Calculated properties

According to rev-vdW-DF2, an isolated sheet of Ga5InTe6 in Cm (thickness of 2 layers) has an ionization energy of 5.1 eV.
According to HSE06@PBE, a (0001) thin film of gallium sesquioxide (Ga2O3) (thickness ≈ 9 Å, Lu substituted for the outermost Ga) has an ionization energy of 4.4 eV.
According to r2SCAN+D3(BJ), the (10-10) surface of In6SbAs2P3 in P31m (6.5 Å film) has an ionization energy of 5.4 eV.
According to PBEsol, a (001)-oriented surface of lithium indate (LiInO2) in I41/amd (7.0 Å thick film) has an ionization energy of 5.4 eV.
According to PBEsol, a (11-20)-oriented surface of C2GaTa in R3m (8.6 Å thick film) has an ionization energy of 4.3 eV.
At the RPBE+D3 level, a (111)-oriented surface of carbon (C) in Fd-3m (6.2 Å thick hydrogen-passivated film) shows an ionization energy of 3.7 eV.
According to PBEsol, a (001)-oriented surface of hafnium titanate (HfTiO4) in P21 (10.1 Å thick film) has an ionization energy of 4.5 eV.
At the PBE0@PBE level, a (001)-oriented surface of moganite (silicon(IV) oxide) (10.3 Å thick film) shows an ionization energy of 8.5 eV. Experiment gives SiO2 (amorphous) an ionisation energy of 9.4 eV.
According to PBEsol, a (010)-oriented surface of δ-caesium lead triiodide in Pnma (4.8 Å thick film) has an ionization energy of 6.0 eV. In the lab, CsPbI3 (orthorhombic perovskite, Pnma) shows an ionisation energy of 6.25 eV (film, UPS with fitted band onset).
At the HSE06 level, a (11-20) thin film of Al2CTe (approximately 7 Å thick, indexed in the ordered unit cell, with S on the outermost Te sites) shows an ionization energy of 5.6 eV.
At the LDA level, the (001) surface of SiGe in C2/c (7.2 Å film, hydrogen-capped) shows an ionization energy of 4.5 eV.
At the HSE06 level, a sheet of Ge3H (with Br for the outermost H) shows an ionization energy of 5.9 eV.
At the PBEsol level, the (110) surface of CsCl-type CsAu in Pm-3m (9.3 Å film) shows an ionization energy of 4.0 eV. In the lab, CsAu (Pm-3m) shows an ionisation energy of 4 eV (photoemission threshold).
According to HSE06, a neutral missing tin atom (next to 4 S and 2 Se) in a sheet of SSeSn (27-atom supercell) (remark: doubtful) has an ionization energy of 6.8 eV.
At the PBEsol level, a (001)-oriented surface of Al4O8Si in C2/m (14.8 Å thick film) shows an ionization energy of 6.6 eV.
According to r²SCAN, a (010)-oriented surface of Al2GeO7Si in Cm (7.8 Å thick film) has an ionization energy of 7.8 eV.
According to PBE+D3(BJ), a (010)-oriented surface of AlGa2P3 in Imm2 (11.7 Å thick film) has an ionization energy of 5.5 eV.
At the AM05 level, an isolated sheet of Cl4MgZn shows an ionization energy of 8.0 eV.
At the LDA level, a sheet of InGaSe2 in R3m (3 layers) (remark: doubtful) shows an ionization energy of 5.8 eV.
According to PBE, a (010)-oriented surface of alpha-divanadium pentoxide (11.6 Å thick film) has an ionization energy of 6.6 eV.
According to PBE, a (11-20)-oriented surface of PbSe2Sn in R-3m (8.7 Å thick film) has an ionization energy of 4.6 eV.
According to r²SCAN, a (010)-oriented surface of Hf3O8Si in Cmmm (9.9 Å thick film) has an ionization energy of 7.4 eV.
According to PBE+D3, a (11-20)-oriented surface of Al2AsP in P3m1 (5.9 Å thick film) has an ionization energy of 5.4 eV.
According to PBEsol, an aluminum dopant on a boron site in a sheet of boron monoarsenide (BAs) (1/16 substitution) has an ionization energy of 5.2 eV.
At the PBE0@PBE level, a (11-20)-oriented surface of Al2AsInP2 in P3m1 (8.0 Å thick film) shows an ionization energy of 6.3 eV.
According to HSE06@PBE, a (100)-oriented surface of thallium gallium selenide (TlGaSe2) in I4/mcm (3.9 Å thick film) has an ionization energy of 5.9 eV.
At the BLYP level, a (11-20)-oriented surface of LuO3Y in P3m1 (3.6 Å thick film) shows an ionization energy of 4.6 eV.
At the LDA level, a (11-20)-oriented surface of AlN4Sc3 in R-3m (7.8 Å thick film) shows an ionization energy of 3.7 eV.
According to PBE, a (11-20)-oriented surface of CGePb2 in R3m (4.1 Å thick film) has an ionization energy of 4.4 eV.
According to PBE, a (110)-oriented surface of sodium iodide (NaI) in Fm-3m (9.1 Å thick film) has an ionization energy of 5.8 eV. In experiments on NaI (Fm-3m), the ionisation energy is 7.26 eV (photoelectric threshold).
At the PBEsol level, a (010)-oriented surface of AlGaIn2P4 in Cm (4.0 Å thick film) shows an ionization energy of 5.6 eV.
According to HSE06, a sheet of GeSb2Te4 in R3m (1 layer) (remark: doubtful) has an ionization energy of 5.3 eV.